Simulation summary

We ran PBE on monoclinic Cd8S3Se5 (space group C2/m) and found that its ΔEf is -0.49 eV per atom. We ran CHGNet 0.3.0 (machine-learned potential) on AlB7N8 (space group Cm) (+2% biaxial strain in the (001) plane) and found that its atomic volume is 6.6 A^3/atom. We ran PBE on Ga3Al (space group P4/mmm) (remark: without LO-TO splitting) and found that its highest-frequency Γ mode without LO–TO splitting is 220 1/cm. When BaSrHfPbO6 (space group Pmm2) is calculated with MACE-MPA-0 (machine-learned potential), the atomic volume is 15.3 A^3/atom. We ran WC on Cs3NbO8 (space group I-42m) (remark: doubtful) and found that its hole effective mass (harmonic mean over directions) is 4.776 m_e. When monoclinic W3MoS3Se5 (space group Cm) is calculated with GFN1-xTB (tight binding), the calculated smallest valence-to-conduction band gap at the same k-point is 1.611 eV. In the lab, CsPbI3 (Pnma) shows a volume of 44.51 Å³/atom (295 K, diffraction). We ran PET-OMat-S (machine-learned potential) on cubic CsPbI3 (space group Pm-3m) and found that its atomic volume is 52.3 A^3/atom. We ran PBE on AuNiSn2 (space group P-3m1) and found that its ΔEf is -0.23 eV per atom.